Simulation summary

* o-Ni₄B₃: PET-OMATPES (a learned potential that was trained on r²SCAN), at its own relaxed structure and not DFT's formation energy -0.28 eV per atom; vs expt.: formation enthalpy = -179.1 kJ/mol (orthorhombic, 298 K)
* BaGa₂Si₂O₈ (space group C2/c): revPBE static dielectric constant 9.0; vs expt.: BaGa2Si2O8 (phase not stated): static permittivity = 7.6 (ceramic, microwave frequency)
* Bi₂MnTe₄ (space group R3̄m): PBE0 (remark: in its own antiferromagnetic order) magnetic moment 0.00 μB per atom
* ZrGeO₄ (space group I4₁/a): GGA-PBE bulk modulus 202 GPa; vs expt.: bulk modulus = 238 GPa (high-pressure angle-dispersive powder X-ray diffraction)
* BiMn2O5 (space group Pbam): vdW-DF3-opt2 (remark: in its own antiferromagnetic order) magnetic moment 0.00 μB per atom
* MnGeP2 (space group I-42d): r²SCAN+rVV10 spin moment of Mn 3.88 μB
* orthorhombic PbHfO₃ (space group Pbam): HSE06 bulk modulus 128 GPa; vs expt.: bulk modulus = 142 GPa (orthorhombic perovskite)
* LiSrAl₃N₄ (space group P1̄): PBE+D3 calculated band gap 2.93 eV; vs expt.: optical gap = 4.7 eV
* LiSrAlF6 (space group P-31c): RPBE elastic constant C33 87.4 GPa, elastic constant C44 34.0 GPa, elastic constant C66 28.2 GPa
* hcp Ho: r²SCAN+D4 (remark: 4f moments left out) spin moment of Ho 0.34 μB; vs expt.: ordered moment = 9.7 μB (for Ho, approximate, conical spin arrangement about c axis, neutron diffraction)
* Mg₃Al₂Si₃O₁₂ (space group Ia3̄d): MS2 elastic constant C33 298 GPa, elastic constant C44 90.3 GPa, elastic constant C66 90.3 GPa; vs expt.: C44 = 90 GPa (pyrope, garnet, single crystal, 298 K)
* rock-salt RbBr (space group Fm-3m): r²SCAN+D4 isotropic shear modulus 7.24 GPa, isotropic Young's modulus 18.7 GPa, isotropic Poisson's ratio 0.288, elastic constant C11 36.4 GPa, elastic constant C12 3.7 GPa, elastic constant C13 3.7 GPa; vs expt.: shear modulus = 6.46 GPa (rock salt, single crystal, 300 K, Hill average of measured single-crystal constants, ultrasonic pulse), Young's modulus = 17 GPa (polycrystal, 298 K), Poisson's ratio = 0.298 (rock salt, single crystal, 295 K, Hill average of single-crystal constants, ultrasonic pulse), C11 = 31.7 GPa (single crystal, 298 K, adiabatic), C12 = 4.8 GPa (NaCl type, single crystal, 298 K)
* rhombohedral B₄C: PBE+D3 volume 7.3 Å³ per atom
* K2NiF4-type Ba₂ZrS₄: SCAN volume 28.0 Å³ per atom
* InI (space group Cmcm): revPBE (remark: it relaxed far from the starting structure) formation energy -0.50 eV per atom; vs expt.: formation enthalpy = -27.8 kcal/mol (298 K)
* CuSiO₃·H₂O dioptase: GGA-PBE calculated band gap 0.95 eV; vs expt.: band gap = 3.8 eV (rhombohedral dioptase, hexahydrate, powder, 300 K, UV-VIS reflectance)
* Bi₃FeMo₂O₁₂ (space group C2/c), structure relaxed at the r²SCAN level: HSE06 (remark: on the structure from r²SCAN, of the electrons alone, at long wavelengths) refractive index 2.26, birefringence 0.0964
* P₂Se₅ (space group P2₁/c): vdW-DF-cx calculated band gap 0.86 eV
* AlB2-type NbB2 (space group P6/mmm): r²SCAN cohesive energy 7.03 eV per atom; vs expt.: cohesive energy = 480.3 kcal/mol (derived from formation enthalpy at 298 K)
* PtS (space group P4₂/mmc): vdW-DF3-opt2 lattice constant a 3.493 Å, lattice constant c 6.134 Å; vs expt.: a = 3.48, c = 6.11 Å (tetragonal, X-ray diffraction)
* LiCrGe₂O₆ pyroxene: PBE0 elastic constant C33 172 GPa, elastic constant C44 65.3 GPa, elastic constant C66 74.1 GPa
* ZnCr2O4 (space group Fd-3m): r²SCAN (remark: with HSE06's ε∞) highest phonon at Γ with LO-TO splitting 716 cm⁻¹
* CsCl-type LaAg: HSEsol bulk modulus 57 GPa; vs expt.: bulk modulus = 48.9 GPa (270 K, from measured elastic constants)
* hexagonal YAlO₃: r²SCAN lattice constant a 3.453 Å, lattice constant c 11.382 Å; vs expt.: a = 3.678, c = 10.52 Å (hexagonal)
* L21 Cu₂MnAl: GGA-PBE magnetic moment 0.88 μB per atom; vs expt.: saturation moment per atom = 1.03 μB (L21, spontaneous magnetisation at 4.2 or 5 K)
* RbBiGeS₄ (space group P2₁/c): r²SCAN lattice constant a 6.658 Å, lattice constant b 6.904 Å, lattice constant c 18.065 Å, cell angle β 108.04 degrees
* CuB₂O₄ (space group I4̄2d): PBE+D3 (remark: in its own antiferromagnetic order) magnetic moment 0.00 μB per atom
* Tb4GaSbS9 (space group Aea2): HSEsol (remark: 4f levels left out) calculated band gap 3.02 eV; vs expt.: band gap = 2.44 eV (orthorhombic)
* IrGe (space group Pnma), on the r2SCAN structure: RPA cohesive energy 5.87 eV per atom
* CdI2-type CoBr₂: PBE+U spin moment of Co 2.61 μB; vs expt.: ordered moment = 2.8 μB (hexagonal, for Co, neutron diffraction)
* TlBiS₂ (space group R3̄m): GGA-PBEsol volume 26.2 Å³ per atom; vs expt.: volume = 26.59 Å³/atom (295 K, diffraction)
* AlB2-type UB₂: LAK spin moment of U 1.27 μB